Simulation summary

When WSe3 (space group Pm-3m) ((001) plane strained biaxially by +1.6%) is calculated with vdW-DF-cx, the V/N is 30.3 Å3/atom. When Mg2CdZnO4 (space group I-42m) (+0.8% biaxial strain in the (001) plane) is calculated with GGA-PBEsol, the low-frequency dielectric constant is 8.1. When Ba2As (space group I4/mmm) ((100) plane strained biaxially by +3%) is calculated with GGA-PBEsol, the V/N is 37.3 Å3/atom. In experiments on unstrained Ba2As (I4/mmm), the volume is 38.07 Å³/atom (diffraction). We ran sX-LDA on Mg2Si (space group Fm-3m) (+1% biaxial strain in the (111) plane) and found that its calculated bandgap energy is 0.22 eV. Experiment gives unstrained Mg2Si (antifluorite, Fm-3m) a band gap of 0.78 eV. We ran HSE on Ba2CdTe2F2 (space group P-4m2) and found that its softest optical mode frequency at q = 0 (negative if unstable) is 50.34 1/cm. When FePt2Ni (space group Cmmm) is calculated with HSE, the calculated bandgap energy is 0.00 eV. When FrYO2 (space group P6_3/mmc) is calculated with GGA-PBEsol, the electron band mass is 0.40 m_e. We ran PBEsol+DMFT on WMoIrCo (space group Pmmm) and found that its maximum long-time d-shell magnetic moment in the paramagnetic phase is 0.151 μ_B, its maximum instantaneous local moment of a d shell is 1.736 μ_B and its QP mass enhancement is 1.201. We ran GGA-PBEsol on Ga2GeO5 (space group Cmcm) (remark: without LO-TO splitting) and found that its highest-frequency Γ mode without LO–TO splitting is 831 1/cm. When K4IClBr2 (space group I-4) is calculated with evGW0@r2SCAN, the calculated minimum direct band gap is 7.189 eV. We ran PET-OMat-S (machine-learned potential) on CoRu3Pd4Si4 (space group I-42m) and found that its Debye temperature (elastic) is 285.1 K. When LiHfRhSn (space group F-43m) is calculated with GGA-PBEsol, the harmonic mean of the directional hole effective masses is 0.619 m_e, the G_VRH is 74.91 GPa, the E_VRH is 191.1 GPa, the elastic stiffness c11 is 206.7 GPa and the elastic stiffness c12 is 109.3 GPa. When MgCdSTe (space group Pmm2) ((001) plane strained biaxially by -4.5%) is calculated with r²SCAN, the V/N is 27.9 Å3/atom. We ran GGA-PBEsol on RbSrCaO6I (space group R3) and found that its bulk modulus is 59 GPa. When Ru3Rh2Al5 (space group P2/m) is calculated with GGA-PBEsol, the resistivity ρ at 300 K is 8.9 μΩ-cm. We ran GGA-PBEsol on Cu2ZnSnSe2S2 (space group Cmm2) and found that its enthalpy of formation is -0.42 eV per atom. We ran GGA-PBEsol on Be4S3O (space group P-43m) (lattice fixed to that of Be4Se3O) and found that its calculated bandgap energy is 2.39 eV. We ran r²SCAN on TaAl2 (space group Cmmm) (remark: without LO-TO splitting) and found that its highest-frequency Γ mode without LO–TO splitting is 372 1/cm. We ran r²SCAN on Li2Ag2TiS4 (space group I-42m) and found that its direction-averaged optical dielectric constant is 5.162 and its static refractive index n(0) averaged over directions is 2.272. When MnGa (space group P2_13) (at a pressure of 10 GPa) is calculated with r²SCAN, the DOS within ~0.2 eV of EF is 0.472 states/eV per atom, the spin polarization around the Fermi energy is -41.19 % and the maximum spin magnetic moment on a single atom is 3.184 μ_B. We ran r²SCAN on In3Ga2AlP6 (space group C222) and found that its calculated density is 4.206 g/cm3, its avg. NN distance rNN is 2.426 Å, its a-axis lattice constant is 5.666 Å, its b is 17.00 Å, its c lattice constant is 5.712 Å and its mean bond length between the P site and its 4 nearest neighbours is 2.462 Å. When Mg2NBr (space group R-3m) is calculated with r²SCAN, the electron band mass is 0.22 m_e. When PrIrPt (space group Imma) (ε_[100] = -1%, uniaxial) is calculated with GGA-PBEsol, the V/N is 18.0 Å3/atom. We ran PET-OMAD-S+D3(BJ) (machine-learned potential) on HfSe2Br2 (space group P-1) and found that its enthalpy of formation is -1.23 eV per atom. We ran r²SCAN on Fe8B3C (space group P422) and found that its a-axis lattice constant is 5.048 Å, its c lattice constant is 4.264 Å, its calculated density is 7.508 g/cm3 and its avg. NN distance rNN is 2.141 Å. We ran GGA-PBEsol on MgInAlTe4 (space group I-4) and found that its bulk modulus is 26 GPa. We ran GGA-PBEsol on SrScPt2Ga4 (space group Amm2) and found that its DOS within ~0.2 eV of EF is 0.518 states/eV per atom, its G_VRH is 39.58 GPa, its E_VRH is 104.1 GPa, its Poisson's ratio (Hill) is 0.316, its aggregate compressional wave velocity VP is 4.009 km s⁻¹ and its aggregate shear-wave velocity VS is 2.081 km s⁻¹. We ran HSE on WO3 (space group Im-3) (remark: doubtful) and found that its calculated bandgap energy is 1.73 eV. When WO3 (P21/c) is measured, the band gap is 2.62 eV. When Sc2ZrGaC (space group P4/mmm) (lattice fixed to that of Sc2TiGaC) is calculated with r²SCAN, the softest optical mode frequency at q = 0 (negative if unstable) is 138.8 1/cm. When Ru5Pt3 (space group Amm2) is calculated with DFT-LDA, the DOS within ~0.2 eV of EF is 1.304 states/eV per atom. When FrCs3Br4 (space group Cmmm) is calculated with HSE (remark: without LO-TO splitting), the highest-frequency Γ mode without LO–TO splitting is 82 1/cm. We ran PET-OMat-S (machine-learned potential) on Al4PAs2Sb (space group P-4m2) and found that its softest optical mode frequency at q = 0 (negative if unstable) is 65.23 1/cm.